Simulation summary

La₃In₅O₁₂ (lanthanum indium oxide) in Ia3̄d, No. 230 was studied in HSE, where its calculated VBM–CBM gap equals 3.67 eV.

Within HSE, BiMnO(AsO₄) in P1̄, No. 2 is found to have a calculated VBM–CBM gap of 3.50 eV.

Li₆Nb₂O₇ (lithium niobium oxide) in C2/c, No. 15 (start: r²SCAN) was studied in GW (G0W0@r2SCAN), where its calculated VBM–CBM gap equals 1.41 eV.

Within r²SCAN, NaPr(CO₃)₂ in Pmc2₁, No. 26 (remark: 4f levels left out) is found to have a calculated VBM–CBM gap of 5.37 eV.

Within HSE, Y7Ta3O18 in P-1 is found to have a calculated VBM–CBM gap of 4.55 eV.

Within HSE, orthorhombic La₂Ti₂O₇ in Cmc2₁, No. 36 is found to have a calculated VBM–CBM gap of 4.54 eV. Experiment gives La2Ti2O7 (monoclinic perovskite, P21) a band gap of 3.8 eV.

Within r2SCAN+rVV10, Pb₄Bi₂Se₇ (lead bismuth selenide) in R3̄m, No. 166 is found to have a calculated VBM–CBM gap of 0.67 eV.

Within HSE, Sr₃MoO₆ (strontium molybdenum oxide) in R3̄, No. 148 is found to have a calculated VBM–CBM gap of 3.94 eV.

Within G0W0 with spin-orbit coupling, Ti3SnO8 in Immm is found to have a calculated VBM–CBM gap of 3.46 eV.

orthorhombic perovskite BiInO₃ in Pna2₁, No. 33 was studied in DD-r2SCANH with spin-orbit coupling, where its calculated VBM–CBM gap equals 4.27 eV.

Within r2SCANh, ZnInAsTe in R3m is found to have a calculated VBM–CBM gap of 1.08 eV.

Zn4O3S in I-42m was studied in r²SCAN, where its calculated VBM–CBM gap equals 1.31 eV.

Zr₂Ni₃As₃ (zirconium nickel arsenide) in Pnma, No. 62 was studied in r²SCAN, where its calculated VBM–CBM gap equals 0.00 eV.

BaSnO₂ (barium tin oxide) in P2₁/c, No. 14 was studied in r2SCAN+rVV10, where its calculated VBM–CBM gap equals 1.70 eV.

Within HSE06+D3, Cu₂HgSnTe₂Se₂ in C2, No. 5 is found to have a calculated VBM–CBM gap of 0.51 eV.

Mg₄TiN₄ (magnesium titanium nitride) in P1̄, No. 2 was studied in DD-r2SCANH, where its calculated VBM–CBM gap equals 3.40 eV.

Within r2SCAN+rVV10, BaZnOS in Cmcm, No. 63 is found to have a calculated VBM–CBM gap of 2.61 eV. Experiment gives BaZnOS (Cmcm) a band gap of 3.9 eV (powder, diffuse reflectance).

Ga2SiTe in I-42d was studied in HSE, where its calculated VBM–CBM gap equals 1.45 eV.

Cu₃Ni₄MnV₁₆O₄₈ in C2, No. 5 was studied in HSE, where its calculated VBM–CBM gap equals 2.53 eV.

anti-Ruddlesden-Popper Ca4Sb2O in I4/mmm was studied in G0W0 with spin-orbit coupling, where its calculated VBM–CBM gap equals 1.95 eV.

CsLuZnS₃ (cesium lutetium zinc sulfide) in Cmcm, No. 63 was studied in DD-r2SCANH with spin-orbit coupling, where its calculated VBM–CBM gap equals 4.50 eV.

Within r2SCAN+U, Ti2SnO6 in C2/m is found to have a calculated VBM–CBM gap of 2.71 eV.

Bi₂Sn₃Te₆ (bismuth tin telluride) in R3̄m, No. 166 was studied in HSE, where its calculated VBM–CBM gap equals 0.61 eV.

ordered CdSiAs₀.₅P₁.₅ in C2, No. 5 was studied in DD-RSH-CAM with spin-orbit coupling, where its calculated VBM–CBM gap equals 1.92 eV.

Within r²SCAN, HfCoAl₂ intermetallic in Cmcm, No. 63 is found to have a calculated VBM–CBM gap of 0.00 eV.

Sc₅AsS₄ in Immm, No. 71 was studied in r2SCAN+rVV10, where its calculated VBM–CBM gap equals 0.00 eV.

Within HSEsol, MgCdSeS in P3m1 is found to have a calculated VBM–CBM gap of 2.35 eV.

Ba₂SnTe₃ (barium tin telluride) in Pnma, No. 62 was studied in HSE, where its calculated VBM–CBM gap equals 2.10 eV.

Within r2SCANh, ordered Ag₂CdGe₀.₁₂₅Si₀.₈₇₅S₄ in Cm, No. 8 is found to have a calculated VBM–CBM gap of 2.13 eV.

Within HSE06+D3, rock-salt MgS in Fm-3m is found to have a calculated VBM–CBM gap of 3.93 eV.

CdGa₄Sb₄S in I4̄, No. 82 was studied in HSE, where its calculated VBM–CBM gap equals 0.65 eV.

Within HSE, BaMgCdSe3 in Cmcm is found to have a calculated VBM–CBM gap of 2.81 eV.